Relaxed structures from a DFT study of P on Be's site in BeO (P63mc)

They can include metastable forms and reference structures, such as a clean host or a free molecule. Learned potentials proposed many of the starting structures, and made any amorphous part.

A periodic cell (Be51O52P, charge -5), relaxed in r2SCAN with forces of up to 0.33 eV/Å left:
104
Lattice="6.7271 6.991 0 -2.6908 9.3213 0 4.0363 2.3303 8.741" pbc="T T T"
P 0.235 1.908 0.015
Be 0.003 6.196 0.017
Be 5.526 10.45 0.048
Be 1.128 0.905 1.6
O -1.367 8.562 1.581
O 0.014 10.888 1.615
O 4.039 3.881 1.671
O 1.39 3.961 1.707
O -0.006 6.237 1.68
O 5.356 6.238 1.674
O 2.707 6.251 1.685
O 1.324 8.566 1.656
O 4.021 8.556 1.672
O 2.706 10.887 1.666
O 5.341 10.914 1.674
O 4.002 13.256 1.677
Be 6.732 10.02 1.801
Be 2.661 3.102 2.187
Be 4.026 5.441 2.206
Be 1.339 5.461 2.197
Be -0.038 7.81 2.174
Be 2.674 7.798 2.2
Be 1.31 10.115 2.172
Be 4.054 10.101 2.209
Be 2.691 12.44 2.188
Be 5.37 12.438 2.152
Be 4.028 14.814 2.177
Be 5.318 7.757 2.303
O 6.657 8.539 2.4
O 2.67 3.098 3.829
O 4.006 5.408 3.846
O 1.312 5.458 3.815
O -0.029 7.763 3.815
O 2.647 7.799 3.828
O 1.343 10.109 3.798
O 2.69 12.417 3.823
O 5.361 12.438 3.821
O 4.027 14.775 3.815
O 4.041 10.074 3.851
O 5.238 7.679 3.957
O 8.124 7.728 4.035
Be 6.761 8.562 4.006
O 6.711 10.185 4.026
Be 2.685 10.836 4.348
Be 4.044 13.222 4.337
Be 1.304 3.898 4.388
Be 4.002 3.864 4.378
Be 2.629 6.239 4.384
Be 5.35 6.18 4.44
Be 1.306 8.555 4.405
Be -0.031 10.851 4.387
Be 5.393 10.87 4.409
Be 6.706 13.211 4.367
Be 5.38 15.569 4.402
Be 3.994 8.502 4.466
O 2.486 6.271 5.894
O 2.688 10.779 5.943
O 4.073 13.209 5.937
O 4.047 3.794 5.967
O 5.471 6.136 6.029
O 9.425 8.547 6.003
O 1.217 8.61 5.968
O 8.056 10.908 6.01
O 6.677 13.202 6.01
O 5.39 15.507 6.043
O 4.069 8.49 6.079
O 6.734 8.536 6.141
O 5.341 10.876 6.063
Be 8.067 7.775 6.545
Be 1.315 10.076 6.528
Be 2.762 12.336 6.49
Be 8.066 12.444 6.526
Be 4.095 14.735 6.55
Be 6.751 14.773 6.547
Be 5.442 7.735 6.621
Be 4.032 10.039 6.598
Be 6.726 10.072 6.557
Be 9.367 10.067 6.572
Be 5.37 12.417 6.583
Be 4.291 5.173 6.863
Be 3.008 7.435 6.864
O 3.831 6.364 7.733
O 3.218 12.1 7.913
O 9.018 9.873 8.048
O 6.838 5.424 8.17
O 8.068 7.682 8.246
O 4.116 10.014 8.229
O 6.66 10.122 8.242
O 8.089 12.404 8.199
O 5.523 12.453 8.221
O 6.759 14.769 8.22
O 8.028 17.182 8.184
O 5.479 7.814 8.283
O 2.605 8.096 8.256
Be 2.741 10.837 8.645
Be 5.305 6.127 8.715
Be 6.759 8.558 8.739
Be 9.375 8.574 8.716
Be 8.049 10.835 8.708
Be 5.374 10.891 8.725
Be 4.048 13.199 8.668
Be 6.807 13.221 8.74
Be 5.397 15.512 8.739
Be 8.045 15.637 8.732

A periodic cell (Be51O52P, charge -4, atomic moments summing to 0.6 μB), relaxed in r2SCAN with forces of up to 0.28 eV/Å left:
104
Lattice="6.7271 6.991 0 -2.6908 9.3213 0 4.0363 2.3303 8.741" pbc="T T T"
Be -1.649 8.886 0.084
Be -0.552 10.962 0.122
P 0.042 1.43 0.304
O 4.009 8.547 1.634
O 1.353 3.898 1.679
O 4.027 3.854 1.665
O 0.007 6.188 1.659
O 2.702 6.214 1.659
O 5.349 6.175 1.654
O -1.332 8.5 1.719
O 1.341 8.534 1.661
O 0.022 10.867 1.718
O 2.725 10.873 1.658
O 5.392 10.887 1.667
O 4.024 13.211 1.661
Be 5.489 7.839 1.845
Be 1.358 10.085 2.143
Be 2.681 3.089 2.207
Be 1.355 5.438 2.175
Be 4.036 5.429 2.188
Be 0.005 7.749 2.161
Be 2.701 7.774 2.172
Be 4.067 10.077 2.179
Be 2.691 12.416 2.18
Be 5.385 12.428 2.178
Be 4.027 14.774 2.193
Be -1.334 10.075 2.259
Be 6.735 10.11 2.253
O 6.752 8.557 2.518
O 4.026 5.405 3.837
O 1.36 5.459 3.815
O 0.021 7.732 3.843
O 2.682 7.772 3.826
O 1.385 10.074 3.808
O 4.063 10.086 3.83
O 2.695 12.418 3.827
O 5.375 12.451 3.822
O 4.038 14.766 3.826
O 2.686 3.093 3.855
O 5.282 7.71 4.025
O 6.719 10.262 3.951
O 5.517 16.984 3.961
Be 6.698 8.522 4.165
Be 2.691 6.226 4.348
Be 2.711 10.835 4.344
Be 4.051 13.226 4.349
Be 1.338 3.922 4.395
Be 4.034 3.869 4.391
Be 5.378 6.221 4.39
Be 1.351 8.529 4.365
Be 4.04 8.519 4.417
Be 0.038 10.828 4.385
Be 5.375 10.905 4.424
Be 6.735 13.196 4.376
Be 5.41 15.499 4.412
O 2.666 6.232 5.948
O 2.682 10.808 5.938
O 4.086 13.229 5.935
O 4.053 3.872 6.021
O 5.436 6.185 5.998
O 1.339 8.528 6.014
O 6.752 8.549 6.04
O 5.355 10.877 6.04
O 8.066 10.921 5.985
O 6.742 13.205 6.006
O 6.764 17.82 5.979
O 4.016 8.53 6.061
O 5.392 15.495 6.053
Be 2.656 3.071 6.524
Be 4.048 5.486 6.536
Be 1.358 10.092 6.547
Be 2.777 12.373 6.494
Be 8.09 12.433 6.545
Be 2.697 7.759 6.59
Be 5.407 7.762 6.553
Be 8.071 7.765 6.558
Be 4.026 10.097 6.645
Be 6.728 10.086 6.57
Be 5.371 12.41 6.64
Be 4.034 14.721 6.567
Be 6.731 14.738 6.57
O 3.265 12.112 7.887
O 4.02 5.936 7.971
O 8.968 9.829 7.95
O 6.678 5.403 8.211
O 8.031 7.642 8.218
O 2.619 7.841 8.226
O 5.45 7.796 8.221
O 4.131 9.968 8.21
O 6.668 10.088 8.217
O 5.607 12.368 8.188
O 8.142 12.432 8.182
O 6.73 14.744 8.215
O 8.032 17.095 8.181
Be 5.336 6.233 8.706
Be 4.054 8.534 8.716
Be 9.372 8.54 8.693
Be 6.743 8.551 8.714
Be 8.065 10.848 8.677
Be 5.346 10.879 8.698
Be 6.776 13.172 8.726
Be 9.455 13.213 8.718
Be 5.339 15.459 8.738
Be 8.058 15.579 8.739

A periodic cell (Be51O52P, charge -5), relaxed in r2SCAN with forces of up to 0.29 eV/Å left:
104
Lattice="6.7271 6.991 0 -2.6908 9.3213 0 4.0363 2.3303 8.741" pbc="T T T"
P 0.218 1.902 0.034
Be 0.011 6.209 0.019
Be 5.527 10.468 0.079
Be 1.125 0.88 1.641
O -1.36 8.555 1.588
O -0.011 10.899 1.63
O 4.033 3.885 1.664
O 1.382 3.967 1.698
O -0.001 6.243 1.68
O 5.356 6.242 1.67
O 2.708 6.257 1.68
O 1.327 8.571 1.655
O 4.018 8.565 1.672
O 2.7 10.892 1.665
O 5.34 10.926 1.683
O 4.002 13.262 1.676
Be 6.725 10.031 1.827
Be 2.658 3.111 2.186
Be 4.027 5.443 2.192
Be 1.345 5.467 2.194
Be -0.027 7.814 2.176
Be 2.674 7.802 2.198
Be 1.302 10.123 2.152
Be 4.044 10.108 2.208
Be 2.688 12.443 2.178
Be 5.37 12.453 2.154
Be 4.026 14.817 2.172
Be 5.31 7.76 2.299
O 6.655 8.541 2.407
O 2.665 3.101 3.822
O 4.015 5.407 3.83
O 1.326 5.468 3.819
O -0.024 7.762 3.816
O 2.65 7.791 3.837
O 1.342 10.104 3.793
O 4.043 10.076 3.849
O 2.698 12.415 3.813
O 5.369 12.441 3.818
O 4.031 14.781 3.81
O 5.232 7.682 3.951
O 8.126 7.728 4.026
Be 6.761 8.564 4.019
O 6.716 10.191 4.008
Be 2.684 10.836 4.338
Be 4.05 13.226 4.33
Be 1.309 3.903 4.386
Be 4.009 3.858 4.35
Be 2.655 6.229 4.38
Be 5.355 6.183 4.427
Be 1.31 8.554 4.401
Be -0.025 10.852 4.379
Be 5.395 10.876 4.41
Be 6.714 13.211 4.37
Be 5.384 15.567 4.399
Be 3.994 8.507 4.467
O 4.051 3.784 5.936
O 2.59 6.204 5.921
O 2.691 10.783 5.934
O 4.08 13.217 5.925
O 5.452 6.144 6.017
O 9.435 8.544 5.999
O 1.236 8.594 5.97
O 8.059 10.908 6.007
O 6.71 13.204 6.006
O 5.391 15.504 6.041
O 4.073 8.497 6.083
O 6.738 8.541 6.123
O 5.341 10.879 6.057
Be 8.073 7.774 6.538
Be 1.328 10.07 6.526
Be 2.764 12.349 6.474
Be 8.084 12.439 6.534
Be 4.082 14.736 6.541
Be 6.755 14.767 6.55
Be 2.65 3.075 6.56
Be 5.451 7.748 6.614
Be 4.032 10.053 6.601
Be 6.725 10.079 6.554
Be 5.375 12.426 6.614
Be 4.199 5.23 6.775
Be 3.036 7.447 6.889
O 3.872 6.378 7.79
O 3.223 12.102 7.895
O 9.025 9.891 8.04
O 6.811 5.472 8.158
O 8.079 7.695 8.236
O 4.116 10.024 8.233
O 6.671 10.131 8.234
O 5.559 12.433 8.2
O 8.112 12.421 8.2
O 6.753 14.777 8.216
O 8.028 17.188 8.179
O 5.495 7.841 8.276
O 2.603 8.107 8.258
Be 2.742 10.846 8.643
Be 5.298 6.171 8.698
Be 6.773 8.578 8.735
Be 9.381 8.587 8.712
Be 5.378 10.925 8.712
Be 8.046 10.85 8.705
Be 6.789 13.22 8.733
Be 3.728 13.339 8.719
Be 5.393 15.518 8.732
Be 8.036 15.645 8.732

A periodic cell (Be51O52P, charge +1), relaxed in r2SCAN with forces of up to 0.37 eV/Å left:
104
Lattice="6.7271 6.991 0 -2.6908 9.3213 0 4.0363 2.3303 8.741" pbc="T T T"
Be 1.409 3.867 0.042
Be -0.002 6.202 0.007
Be 2.682 6.21 0.001
Be 5.395 6.202 0.01
Be -1.363 8.533 0.008
Be 2.696 10.895 0.001
Be 5.326 10.854 0.043
Be 1.371 13.231 0.001
P 0.002 1.18 0.095
O 2.687 6.223 1.65
O 4.029 8.553 1.645
O -0.004 10.886 1.638
O 4.038 13.225 1.642
O 1.346 3.901 1.66
O 4.036 3.895 1.652
O 0.002 6.223 1.651
O 5.361 6.232 1.666
O -1.328 8.561 1.666
O 1.344 8.553 1.651
O 2.692 10.887 1.651
O 5.374 10.895 1.657
O 6.712 8.67 1.8
Be 2.696 3.118 2.191
Be 4.023 5.441 2.191
Be 1.349 5.464 2.189
Be 0.009 7.771 2.193
Be 2.678 7.771 2.19
Be -1.295 10.089 2.25
Be 1.354 10.1 2.183
Be 4.027 10.109 2.198
Be 2.694 12.441 2.177
Be 5.378 12.457 2.184
Be 4.035 14.779 2.183
Be 5.319 7.759 2.26
Be 6.718 10.207 2.258
O 2.684 3.111 3.829
O 4.034 5.438 3.841
O 1.349 5.454 3.831
O 0 7.776 3.838
O 2.692 7.767 3.84
O 8.075 7.776 3.85
O 1.344 10.1 3.824
O 4.035 10.098 3.833
O 2.696 12.435 3.822
O 5.386 12.44 3.822
O 4.035 14.778 3.827
O 5.369 7.768 3.865
O 6.715 10.13 3.867
Be 4.037 3.878 4.331
Be 2.691 10.872 4.346
Be 4.054 13.224 4.334
Be 1.331 3.908 4.359
Be 2.691 6.216 4.37
Be 5.379 6.207 4.378
Be 1.346 8.544 4.368
Be 4.025 8.551 4.39
Be 6.721 8.559 4.388
Be 0.006 10.874 4.364
Be 5.366 10.894 4.382
Be 6.729 13.217 4.366
Be 5.384 15.539 4.378
O 4.036 3.855 5.994
O 2.71 6.188 6.045
O 5.368 6.187 6.047
O 1.357 8.537 6.016
O 4.034 8.539 6.033
O 6.717 8.541 6.033
O 9.414 8.542 6.002
O 2.694 10.87 5.989
O 5.362 10.885 6.024
O 8.037 10.894 5.981
O 4.075 13.231 5.962
O 6.737 13.216 6.014
O 5.387 15.545 6.023
Be 2.63 3.108 6.429
Be 2.758 12.428 6.416
Be 4.038 5.378 6.495
Be 1.35 10.092 6.53
Be 6.698 10.101 6.545
Be 5.398 12.438 6.54
Be 8.062 12.432 6.545
Be 4.056 14.762 6.544
Be 2.697 7.755 6.559
Be 5.371 7.754 6.563
Be 8.071 7.77 6.557
Be 4.027 10.095 6.557
Be 6.735 14.765 6.551
O 2.916 12.489 8.038
O 9.208 10.164 8.063
O 6.76 5.459 8.21
O 2.71 7.713 8.214
O 5.364 7.718 8.217
O 8.082 7.784 8.214
O 4.01 10.088 8.213
O 6.667 10.092 8.202
O 5.424 12.436 8.201
O 8.056 12.441 8.21
O 6.735 14.766 8.207
O 8.076 17.063 8.176
O 4.041 5.141 8.304
Be 5.351 10.875 8.74
Be 7.942 10.914 8.737
Be 4.156 13.252 8.728
Be 8.08 15.521 8.733

A periodic cell (Be51O52P, charge +1), relaxed in r2SCAN with forces of up to 0.38 eV/Å left:
104
Lattice="6.7271 6.991 0 -2.6908 9.3213 0 4.0363 2.3303 8.741" pbc="T T T"
Be 0.004 6.189 0.015
Be 2.68 6.199 0.011
Be 5.387 6.154 0.022
Be 3.885 8.596 0.024
Be 2.709 10.904 0.012
Be 1.37 13.212 0.006
P -0.038 1.245 0.125
Be 1.43 3.857 0.053
Be 5.316 10.871 0.055
O -0.017 10.877 1.633
O 4.034 13.228 1.642
O 1.339 3.886 1.673
O 4.032 3.888 1.657
O 0.002 6.215 1.66
O 2.684 6.214 1.659
O 5.361 6.234 1.666
O 1.334 8.548 1.652
O 3.994 8.549 1.665
O -1.336 8.562 1.656
O 2.686 10.887 1.661
O 5.358 10.903 1.667
O 6.616 8.659 1.799
Be 2.693 3.102 2.195
Be 4.02 5.431 2.197
Be 1.345 5.453 2.198
Be -0.002 7.768 2.189
Be 2.654 7.763 2.205
Be -1.294 10.074 2.239
Be 1.343 10.097 2.183
Be 4.014 10.109 2.211
Be 2.693 12.439 2.184
Be 5.373 12.461 2.189
Be 4.04 14.778 2.182
Be 5.265 7.746 2.288
Be 6.696 10.21 2.264
O 2.686 3.104 3.838
O 1.349 5.442 3.842
O 4.034 5.428 3.846
O -0.003 7.77 3.838
O 8.063 7.777 3.845
O 1.335 10.092 3.826
O 4.037 10.09 3.84
O 2.699 12.428 3.825
O 5.391 12.431 3.823
O 4.035 14.78 3.824
O 2.685 7.758 3.852
O 5.36 7.758 3.881
O 6.716 10.12 3.872
Be 4.044 3.867 4.343
Be 2.688 10.862 4.348
Be 4.059 13.222 4.329
Be 1.337 3.898 4.373
Be 2.691 6.206 4.38
Be 5.379 6.195 4.387
Be 1.341 8.539 4.374
Be 4.017 8.545 4.403
Be 6.715 8.552 4.397
Be 0.001 10.871 4.369
Be 5.365 10.889 4.39
Be 6.729 13.212 4.371
Be 5.383 15.533 4.377
O 4.097 13.232 5.94
O 4.049 3.839 6.007
O 1.356 8.533 6.022
O 4.038 8.526 6.04
O 6.717 8.533 6.039
O 9.413 8.543 6.019
O 2.699 10.844 5.974
O 5.372 10.876 6.029
O 8.052 10.878 6.008
O 6.747 13.208 6.018
O 5.39 15.545 6.023
O 2.715 6.18 6.053
O 5.375 6.178 6.052
Be 2.796 12.401 6.438
Be 2.656 3.105 6.451
Be 4.048 5.366 6.487
Be 1.358 10.09 6.534
Be 5.405 12.433 6.547
Be 4.062 14.746 6.543
Be 2.698 7.75 6.562
Be 5.374 7.743 6.569
Be 8.071 7.764 6.56
Be 4.033 10.085 6.562
Be 6.702 10.091 6.555
Be 8.068 12.427 6.556
Be 6.738 14.76 6.552
O 3.057 12.365 7.982
O 6.769 5.441 8.208
O 2.712 7.714 8.216
O 5.372 7.703 8.223
O 8.077 7.772 8.217
O 4.04 10.05 8.213
O 6.68 10.079 8.211
O 9.22 10.165 8.151
O 5.478 12.428 8.207
O 8.065 12.442 8.221
O 6.744 14.773 8.208
O 8.082 17.078 8.182
O 4.048 5.188 8.301
Be 2.713 10.893 8.715
Be 5.356 10.868 8.738
Be 4.16 13.208 8.702
Be 8.089 15.532 8.735

A periodic cell (Be111O112P, charge -5), relaxed in r2SCAN:
224
Lattice="-1.3454 11.6517 -4.3705 -9.4179 6.991 4.3705 9.4179 -2.3303 8.741" pbc="T T T"
O -0.005 10.863 -2.785
O -1.343 8.537 -2.714
O -2.698 10.871 -2.717
O -4.049 13.189 -2.707
Be -1.337 10.119 -2.197
Be -2.728 12.41 -2.094
O -0.18 4.043 -0.998
O -1.415 5.81 -0.504
O 0.031 7.845 -0.516
O -2.745 7.868 -0.52
O -4.061 10.098 -0.53
O -1.347 10.121 -0.529
O 1.353 10.107 -0.535
O -5.406 12.418 -0.523
O -6.707 14.702 -0.518
O -2.815 12.357 -0.423
Be -9.353 17.797 -0.077
P 0.232 1.891 -0.005
Be -1.209 3.441 0.039
Be -2.722 6.297 0.002
Be -0.007 6.258 0.013
Be -4.06 8.571 0.008
Be -1.35 8.565 -0.011
Be 1.36 8.572 0.002
Be -5.377 10.877 0.002
Be -2.701 10.866 0.04
Be 0.002 10.903 0.032
Be -6.731 13.17 0.028
Be -4.051 13.193 0.05
Be -8.052 15.457 0.031
Be -5.372 15.514 0.007
Be 1.149 0.885 1.589
O -6.665 8.554 1.576
O -7.967 10.827 1.623
O -5.326 10.889 1.643
O -4.036 3.871 1.666
O -1.38 3.909 1.667
O 1.394 3.955 1.697
O -5.382 6.198 1.661
O -2.719 6.24 1.685
O 0.015 6.235 1.684
O 2.725 6.24 1.69
O -1.341 8.541 1.662
O 1.361 8.547 1.669
O 4.044 8.548 1.666
O -4.028 8.554 1.66
O 0.001 10.829 1.711
O -2.675 10.851 1.69
O 2.673 10.873 1.656
O -9.37 13.163 1.679
O -6.702 13.196 1.669
O -4.046 13.216 1.693
O -8.071 15.51 1.675
O -5.392 15.534 1.658
Be 0.016 3.019 1.772
O -1.362 13.191 1.791
Be -0.024 12.435 2.147
Be -2.667 3.097 2.198
Be 2.665 3.091 2.186
Be -4.03 5.43 2.192
Be -1.346 5.431 2.15
Be 1.355 5.445 2.205
Be 4.04 5.422 2.204
Be -5.376 7.757 2.213
Be -2.69 7.772 2.196
Be 0.007 7.767 2.19
Be 2.704 7.773 2.204
Be -6.663 10.088 2.169
Be -4.015 10.096 2.205
Be -1.336 10.088 2.21
Be 1.343 10.095 2.206
Be 4.036 10.107 2.202
Be -5.369 12.429 2.213
Be -2.666 12.437 2.193
Be -9.429 14.716 2.213
Be -6.731 14.748 2.209
Be -4.044 14.762 2.205
Be -8.1 17.109 2.177
Be -8.048 12.381 2.255
O -0.035 1.546 2.392
O -7.513 7.393 3.548
O 6.312 9.816 3.638
O 4.039 0.773 3.836
O 5.371 3.091 3.836
O -6.646 5.266 3.843
O -4.016 5.411 3.844
O -1.347 5.45 3.842
O 5.326 7.654 3.847
O -5.227 7.757 3.839
O -2.647 7.774 3.85
O 0.009 7.773 3.849
O -6.604 10.122 3.787
O 3.926 10.084 3.848
O -4.043 14.757 3.847
O -2.69 3.091 3.858
O 2.687 3.091 3.854
O 4.023 5.399 3.852
O 1.354 5.458 3.866
O 2.681 7.76 3.852
O -3.994 10.105 3.853
O -1.339 10.093 3.865
O 1.327 10.09 3.861
O -5.348 12.442 3.859
O -2.694 12.418 3.873
O 0.014 12.412 3.867
O -7.975 12.558 3.879
O -6.695 14.795 3.856
Be 0.051 1.577 3.978
O 1.402 0.742 4.094
O 0.002 3.186 4.068
Be -6.726 8.543 4.3
Be 6.705 8.53 4.344
Be -8.159 10.78 4.343
Be 5.372 10.807 4.337
Be 4.023 -0.763 4.37
Be 2.669 1.535 4.407
Be 5.369 1.546 4.379
Be -1.323 3.88 4.397
Be 1.332 3.875 4.402
Be 4.02 3.852 4.385
Be -5.375 6.202 4.353
Be -2.68 6.208 4.362
Be -0.001 6.202 4.37
Be 2.691 6.204 4.38
Be 5.37 6.168 4.39
Be -3.992 8.549 4.385
Be -1.327 8.542 4.386
Be 1.347 8.54 4.383
Be 4.039 8.533 4.364
Be -5.358 10.88 4.381
Be -2.68 10.877 4.391
Be 0 10.876 4.384
Be 2.666 10.873 4.389
Be -6.692 13.235 4.406
Be -4.023 13.203 4.391
Be -1.336 13.198 4.351
Be 1.35 13.192 4.382
Be -2.683 15.521 4.353
Be -5.37 15.552 4.386
O 6.681 -0.775 5.961
O 5.324 1.552 6.025
O 4.008 3.884 6.031
O 6.599 3.964 5.99
O -5.391 6.21 6.014
O -2.703 6.215 6.012
O -0.005 6.212 6.026
O 2.692 6.22 6.027
O 5.358 6.232 6.03
O -6.706 8.546 5.987
O -4.03 8.547 6.027
O -1.341 8.539 6.029
O 1.343 8.538 6.029
O 4.034 8.548 6.022
O -5.367 10.872 6.034
O -2.688 10.861 6.035
O 0.002 10.856 6.036
O 2.678 10.862 6.042
O -4.033 13.185 6.034
O -1.339 13.164 6.021
O 1.355 13.168 6.032
O -2.693 15.462 5.964
O 2.706 1.564 6.085
O -1.385 3.901 6.066
O 1.371 3.896 6.073
Be 6.713 0.784 6.522
Be -0.006 3.076 6.513
Be -4.053 5.439 6.549
Be -1.347 14.733 6.524
Be 4.025 0.783 6.579
Be 2.695 3.102 6.578
Be 5.402 3.122 6.551
Be -1.359 5.434 6.56
Be 1.349 5.429 6.564
Be 4.041 5.427 6.555
Be 6.715 5.415 6.566
Be -5.421 7.771 6.55
Be -2.705 7.764 6.551
Be -0.004 7.759 6.576
Be 2.698 7.767 6.555
Be 5.384 7.766 6.556
Be -4.042 10.088 6.572
Be -1.348 10.094 6.579
Be 1.34 10.085 6.584
Be 4.036 10.097 6.564
Be -2.687 12.414 6.569
Be 0.004 12.407 6.574
Be 2.699 12.412 6.571
Be -4.028 14.745 6.581
Be 8.394 2.77 6.867
O 6.702 0.728 8.189
O 4.037 0.769 8.233
O -0.004 3.104 8.199
O 2.701 3.093 8.22
O 5.37 3.109 8.221
O -4.046 5.438 8.194
O -1.362 5.435 8.19
O 1.352 5.434 8.193
O 4.035 5.424 8.199
O -2.72 7.756 8.161
O -0.005 7.761 8.203
O 2.7 7.764 8.182
O -1.352 10.104 8.195
O 1.339 10.074 8.222
O -2.69 12.415 8.203
O 0 12.385 8.226
O -1.34 14.725 8.172
Be 5.42 1.548 8.743
Be 1.34 3.858 8.713
Be 4.037 3.871 8.749
Be -2.704 6.225 8.726
Be -0.011 6.207 8.739
Be 2.702 6.214 8.719
Be -1.346 13.189 8.748
Be 1.343 8.514 8.771
Be -1.39 8.554 8.756
Be -0.019 10.831 8.798
Be -2.7 10.864 8.801
O 1.346 3.788 10.314
O 0.002 6.108 10.319
O -1.547 8.584 10.268
Be 2.694 3.081 10.947
Be -1.391 5.387 10.91
Be 1.417 5.355 10.877
Be 0.241 7.499 11.213
